We ran r2SCAN on BeRu2W (Fm-3m) and found that its bulk elastic modulus is 290 GPa.
We ran r2SCAN on SnIn2Tm (P4/mmm) and found that its bulk elastic modulus is 64 GPa.
We ran r2SCAN+rVV10 on Nd2InTe (Cmcm) and found that its bulk elastic modulus is 61 GPa.
When Al2Ta3N (P4132) is calculated with r2SCAN, the bulk elastic modulus is 227 GPa.
We ran r2SCAN+rVV10 on Pb4Bi2S7 (R-3m) and found that its bulk elastic modulus is 45 GPa.
When Al3BC3 (P63/mmc) is calculated with r2SCAN, the bulk elastic modulus is 159 GPa. Measurements on Al3BC3 (phase not stated) find a bulk modulus of 123 GPa (ceramic).
When Mg3ZnS4 (P-43m) is calculated with r2SCAN, the bulk elastic modulus is 64 GPa.
We ran r2SCAN on Mg2CaSi2 (P4/mmm) and found that its bulk elastic modulus is 59 GPa.
When CaPtSb (F-43m) is calculated with r2SCAN+rVV10, the bulk elastic modulus is 85 GPa.
We ran r2SCAN on Ta2Hf2C3 (C2/m) and found that its bulk elastic modulus is 232 GPa.
When YCu3S3 (R-3) is calculated with r2SCAN, the bulk elastic modulus is 84 GPa.
We ran PBEsol on Be2MnSi (R3m) and found that its bulk elastic modulus is 148 GPa.
We ran r2SCAN+rVV10 on Hg2SnS2Br2 (P21/c) and found that its bulk elastic modulus is 24 GPa.
We ran r2SCAN on Ag16Zn8MoSi7O32 (P1) and found that its bulk elastic modulus is 97 GPa.
We ran r2SCAN+rVV10 on Na5PS4F2 (Amm2) and found that its bulk elastic modulus is 32 GPa.
We ran r2SCAN+rVV10 on 1T-TaTe2 (P-3m1) and found that its bulk elastic modulus is 36 GPa.
We ran r2SCAN on Rh48RuW23 (Pm) and found that its bulk elastic modulus is 310 GPa.
We ran r2SCAN+rVV10 on ZnAgCeAs2 (P3m1) and found that its bulk elastic modulus is 77 GPa.
We ran r2SCAN on Ga3Fe2Mn4 (C2/m) and found that its bulk elastic modulus is 110 GPa.
We ran r2SCAN on Mo2W5V4 (C2/m) and found that its bulk elastic modulus is 267 GPa.
We ran r2SCAN on W5Nb (Cmmm) and found that its bulk elastic modulus is 294 GPa.
We ran r2SCAN on SnZrO4 (Cmmm) and found that its bulk elastic modulus is 209 GPa.
We ran r2SCAN+U+rVV10 on Cu3Cs4F10 (C2/m) and found that its bulk elastic modulus is 39 GPa.
We ran r2SCAN on Ga3Y2Si (Pmm2) and found that its bulk elastic modulus is 88 GPa.
When Al7MgLa2 (P-4m2) is calculated with r2SCAN+rVV10, the bulk elastic modulus is 70 GPa.
We ran r2SCAN+rVV10 on Sb2TeI (R-3m) and found that its bulk elastic modulus is 25 GPa.
We ran r2SCAN+rVV10 on YbLiSb (Pnma) and found that its bulk elastic modulus is 43 GPa.
We ran r2SCAN on zinc-blende CoO and found that its bulk elastic modulus is 147 GPa. Experiment gives CoO (Fm-3m) a bulk modulus of 180 GPa (in the paramagnetic phase).
When orthorhombic perovskite VCaO3 is calculated with PBEsol, the bulk elastic modulus is 201 GPa.
When ScAsTe (Pnma) is calculated with r2SCAN, the bulk elastic modulus is 73 GPa.
When Mn3Tl2F8 (Cmmm) is calculated with r2SCAN+U, the bulk elastic modulus is 74 GPa.
When Cs2LiLuCl6 (Fm-3m) is calculated with r2SCAN, the bulk elastic modulus is 24 GPa.